DFT results

Calculations on CdHgTe3Zn in P3m1 with SevenNet-0+D3(BJ) (machine-learned potential) yield a stiffness matrix element C44 of 8.34 GPa.
With PBEsol, we obtain for Ag3Zn in Pm-3m a Poisson's ratio (Voigt–Reuss–Hill average) of 0.367, an isotropic aggregate V_P of 3.998 km s⁻¹, a polycrystalline transverse sound velocity of 1.831 km s⁻¹ and a Debye temperature (elastic) of 243.9 K.
Calculations on Na2TaNbO6 in Pmm2 with PBEsol yield a formation enthalpy of -2.65 eV atom⁻¹.
Calculations on CdZnPt2F12 in P-1 with PBE (remark: doubtful) yield an electron effective mass m* of 2.13 mₑ.
Calculations on Mg4O7Zn3 in R-3m (R-3m order with 43% unlike pairs) with MACE-MPA-0 (machine-learned potential) yield a volume per atom of 9.9 Å^3/atom.
With LDA, we obtain for manganese aluminum boride MAB phase a magnetization M of 0.09 Bohr magnetons per atom.
Calculations on ordered Sn0.125Si0.375Ge0.5 in R3m (-1.5% biaxial strain in the (0001) plane) with r2SCAN yield an electronic density of states near the Fermi level (within about 0.2 eV) of 0.050 states/eV per atom.
With PBEsol, we obtain for BaNiSTe in Pmm2 a formation enthalpy of -1.03 eV atom⁻¹.
With PBE, we obtain for As5BaNi9 in P63/mmc a magnetization M of 0.00 Bohr magnetons per atom.
Calculations on Ag2Mn9O19 in C2/m with PBE+U yield a largest local magnetic moment (spin contribution) of 3.820 Bohr magnetons.
Calculations on BMo2PW2 in P21 (+1.5% uniaxial strain along [100]) with PET-MAD-S 1.6 (machine-learned potential) yield a volume per atom of 14.1 Å^3/atom.
With PBEsol, we obtain for 8H-zinc sulphide (-4.5% biaxial strain in the (0001) plane) a volume per atom of 18.1 Å^3/atom. In the lab, unstrained ZnS (8-layer polytype, P63mc) shows a volume of 19.71 Å³/atom (diffraction).
Calculations on Hf2O8SiZr in R3m (on the lattice of Hf2ZrTiO8) with PBE yield an electron effective mass m* of 1.40 mₑ.
With r2SCAN, we obtain for a two-dimensional (2D) nanosheet of ordered Hf0.5Zr0.5Se2 (+2% biaxial strain in its plane) an EA of 5.05 eV.
With LDA, we obtain for Ge3Si3C2 in P3m1 a formation enthalpy of 1.00 eV atom⁻¹.
Calculations on ordered In0.5Ga0.5Se in P4/mmm with PBEsol yield a Debye temperature (elastic) of 219.1 K.
With bond-order (force field), we obtain for zinc blende cadmium telluride in F-43m a volume per atom of 34.1 Å^3/atom. Measurements on it find a volume of 34.01 Å³/atom (diffraction).
Calculations on Cu2PbO2 in C2/c (+3.38% shear strain between [001] and [010]) with PBEsol (remark: doubtful) yield a directionally averaged hole effective mass (harmonic mean) of 1.352 mₑ.
Calculations on ReS2Se2Sn in P3m1 with rev-vdW-DF2 yield a volume per atom of 22.2 Å^3/atom.
With PBE+D4, we obtain for strontium magnesium fluoride (SrMgF4) in Cmc21 (-2% biaxial strain in the (001) plane) (remark: doubtful) a directionally averaged hole effective mass (harmonic mean) of 5.832 mₑ.
Calculations on Ir2MoSi2Zr in Pmc21 (at 8 GPa) with PBE yield a volume per atom of 14.8 Å^3/atom.
With PET-OMAD-S+D3(BJ) (machine-learned potential), we obtain for SrC2 in C2/c (on the lattice of CaC2) (remark: without LO-TO splitting) a highest Γ-point phonon frequency of 1912 cm-1. As measured, unstrained SrC2 (I4/mmm) has a highest zone-centre phonon of 1850 cm⁻¹ (powder).
Calculations on Ca2CdCl8Sn in P4mm (at 1.5 GPa) with PBE0@PBE yield a calculated minimum direct energy gap of 4.097 eV.
Calculations on CsCl-type AuZn (+4.5% shear strain between [001] and [110]) with AM05 yield an electronic density of states near the Fermi level (within about 0.2 eV) of 0.243 states/eV per atom and a mean Fermi velocity ⟨v_F⟩ of 14.88 10⁵ m/s.
With revPBE+D3, we obtain for Cu2InAlO4 in P-31m a calculated VBM–CBM gap of 0.94 eV.
With MACE-MPA-0 (machine-learned potential), we obtain for ZnSiO3 in R32 a VRH shear modulus G of 77.69 GPa, an E_VRH of 206.9 GPa, a stiffness matrix element C11 of 314.8 GPa, a stiffness matrix element C12 of 191.9 GPa, a stiffness matrix element C13 of 102.8 GPa and a stiffness matrix element C33 of 417.8 GPa.
With PBE, we obtain for TaTi2VSi4 in Pmmm (on the lattice of ZrTi2VSi4) a mean NN distance of 2.607 Å and an average of the 12 shortest interatomic distances from the Ta site of 2.814 Å.
With PBEsol, we obtain for TiNi in P4/nmm a formation enthalpy of -0.31 eV atom⁻¹. As measured, TiNi (phase not stated) has a formation enthalpy of -15.9 kcal/mol (298 K).
With PBEsol, we obtain for K2LiTe3 in Cmcm a density ρ of 3.779 g cm⁻³, a mean NN distance of 3.171 Å, a unit cell dimension a of 14.93 Å, a lattice parameter b of 8.958 Å, a cell parameter along the c axis of 6.148 Å and an average of the 6 shortest interatomic distances from the K site of 3.486 Å.
With PBE0@PBE, we obtain for α-tin monoselenide a calculated minimum direct energy gap of 1.724 eV. As measured, it has a smallest direct gap of 1.2 eV (orthorhombic, 300 K).
With GFN1-xTB (tight binding), we obtain for C12Li in P6/mmm (+1.2% uniaxial strain along [1-100]) a calculated VBM–CBM gap of 0.00 eV. Experiment gives unstrained C12Li (P6/mmm) a band gap of 0 eV (a metal, no gap).
With r2SCAN, we obtain for ZrSi4GeN8 in I-4 (+0.8% biaxial strain in the (001) plane) a lattice strain Δd/d_0 of the (001) planes of -1.329 %.